At the HSE06+D3(BJ) level, monoclinic HfSe2Br2 (C2/m) shows a mean electron effective mass of 0.46 m_e.
According to r²SCAN, tetragonal SrAgSn3 (I4mm) has a lowest optical phonon at the zone centre (negative if imaginary) of 43.26 cm⁻¹.
According to SCAN, tetragonal Ni2PdIn (P4/mmm) (on the lattice of Ni2AuIn) has a density of states within about 0.2 eV of the Fermi level of 0.688 states/eV per atom, a spin polarisation near the Fermi level of -57.42 % and a largest spin moment on one atom of 0.451 μB.
At the vdW-DF2 level, tetragonal PdIrGeSi (P4mm) shows a density of states within about 0.2 eV of the Fermi level of 0.399 states/eV per atom and a mean Fermi velocity of 5.596 10⁵ m/s.
According to GGA-PBEsol, ZnSnO3 (Pnma) has a formation energy of -1.6 eV/atom.
At the PET-OMat-S+D3(BJ) (machine-learned potential) level, Al3As2Bi (P3m1) shows a volume of 26 Å³/atom.
According to HSE, trigonal HgCd3S2Te2 (P3m1) has a calculated band gap of 0.5 eV.
According to OFR2, NaCl-type tin arsenide has a calculated band gap of 0.0 eV.
According to r²SCAN, monoclinic Ca7MgSeSTe6 (Pm) has a mean electron effective mass of 0.56 m_e.
At the AM05 level, AgTlGeH6 (P312) shows a calculated band gap of 0.0 eV.
According to r²SCAN, rhombohedral RbSrCaO6I (R3) (at 10 GPa) has a volume of 14 Å³/atom.
At the r²SCAN level, orthorhombic BaLuAgSe3 (Cmcm) shows a hole mass (harmonic mean over directions) of 0.451 m_e.
According to r²SCAN, tetragonal RhPt3 (P4/mmm) has a resistivity from phonons at 300 K (in the basal plane) of 11.75 μΩ cm, a resistivity from phonons at 300 K (along c) of 13.82 μΩ cm, an electron-phonon coupling constant λ of 0.621 and an electrons' mean free path at 300 K of 4.003 nm.
At the DFT-LDA level, ZnO (zinc oxide) shows a volume of 12 Å³/atom. Experiment gives it a volume of 11.90 Å³/atom (298 K, diffraction).
At the HSE level, ZrCu2Sn (Fm-3m) shows a lowest optical phonon at the zone centre (negative if imaginary) of 129.7 cm⁻¹.
According to HSE06+D3(BJ), trigonal Ge3Ga3Sb3SeS2 (P31m) (+2% uniaxial strain along [11-20]) has a lowest optical phonon at the zone centre (negative if imaginary) of 55.53 cm⁻¹.